{"compound": "ordered Fe3AlSn0.5Si1.5", "space_group": "P3m1", "method": "PET-OMat-S (machine-learned potential)", "ΔE_f [eV atom⁻¹]": -0.24}
{"compound": "KZnLaH6", "space_group": "P3m1", "method": "r²SCAN", "ΔE_f [eV atom⁻¹]": -0.34}
{"compound": "CuSe", "space_group": "Fm-3m", "method": "r2SCAN+D3(BJ)", "ΔE_f [eV atom⁻¹]": -0.12, "lab value": "CuSe (P63/mmc): formation enthalpy -39.5 kJ/mol (powder, 298.15 K, calorimetry)"}
{"compound": "Li4VO4", "space_group": "I-4", "method": "GGA-PBEsol", "ΔE_f [eV atom⁻¹]": -2.12}
{"compound": "In3PAsSb", "space_group": "P3m1", "method": "GGA-PBE", "ΔE_f [eV atom⁻¹]": -0.16}
{"compound": "Ir2PtNiSi4", "space_group": "Pm", "method": "SCAN", "remark": "doubtful: it includes the strain energy of another functional's geometry", "ΔE_f [eV atom⁻¹]": -0.75}
{"compound": "Y2Ni12As7", "space_group": "P-6", "method": "GGA-PBE", "ΔE_f [eV atom⁻¹]": -0.54}
{"compound": "LiIrAl2", "space_group": "Fm-3m", "method": "SCAN", "ΔE_f [eV atom⁻¹]": -0.91}
{"compound": "Sr2ZrSnO6", "space_group": "P4/mmm", "method": "GGA-PBEsol", "ΔE_f [eV atom⁻¹]": -2.85}
{"compound": "ordered In0.25Ga0.25Al0.5N", "space_group": "Cm", "method": "GGA-PBEsol", "ΔE_f [eV atom⁻¹]": -0.85}
{"compound": "NaAgCl2", "space_group": "Amm2", "method": "GGA-PBEsol", "ΔE_f [eV atom⁻¹]": -1.10}
{"compound": "Cd5S4Se", "space_group": "C2/m", "method": "SevenNet-l3i5 (machine-learned potential)", "ΔE_f [eV atom⁻¹]": -0.50}
{"compound": "Sc2Mn2N3Cl3", "space_group": "P-6m2", "method": "r²SCAN", "remark": "doubtful: it includes the strain energy of another functional's geometry", "ΔE_f [eV atom⁻¹]": -1.13}
{"compound": "GeSSe", "space_group": "P2_1/m", "method": "r2SCAN+D3(BJ)", "ΔE_f [eV atom⁻¹]": -0.25}
{"compound": "MgZn5O6", "space_group": "R3", "method": "GGA-PBE", "ΔE_f [eV atom⁻¹]": -1.62}
{"compound": "Sc3InGa2N6", "space_group": "Cm", "method": "GGA-PBEsol", "ΔE_f [eV atom⁻¹]": -1.02}
{"compound": "ordered In0.5Ga0.5As0.5P0.5", "space_group": "Cm", "method": "WC", "remark": "doubtful: it includes the strain energy of another functional's geometry", "ΔE_f [eV atom⁻¹]": -0.25}
{"compound": "PbFeCO4", "space_group": "Cmce", "method": "PBE+U", "ΔE_f [eV atom⁻¹]": -1.65}
{"compound": "Pb5C4Ge", "space_group": "R3m", "method": "r2SCAN+rVV10", "ΔE_f [eV atom⁻¹]": 1.24}
{"compound": "MgCd2Hg3Se6", "space_group": "P3m1", "method": "GGA-PBEsol", "ΔE_f [eV atom⁻¹]": -0.48}
{"compound": "ScHf2Nb", "space_group": "Pmm2", "method": "rSCAN", "remark": "doubtful: it includes the strain energy of another functional's geometry", "ΔE_f [eV atom⁻¹]": 0.09}
{"compound": "In3AlAs4", "space_group": "Pmm2", "method": "SevenNet-l3i5 (machine-learned potential)", "ΔE_f [eV atom⁻¹]": -0.30}
{"compound": "RbNbSe3", "space_group": "Amm2", "method": "r²SCAN", "remark": "doubtful: it includes the strain energy of another functional's geometry", "ΔE_f [eV atom⁻¹]": -1.01}
{"compound": "HfZrNbN3", "space_group": "P3m1", "method": "PW91", "ΔE_f [eV atom⁻¹]": -1.54}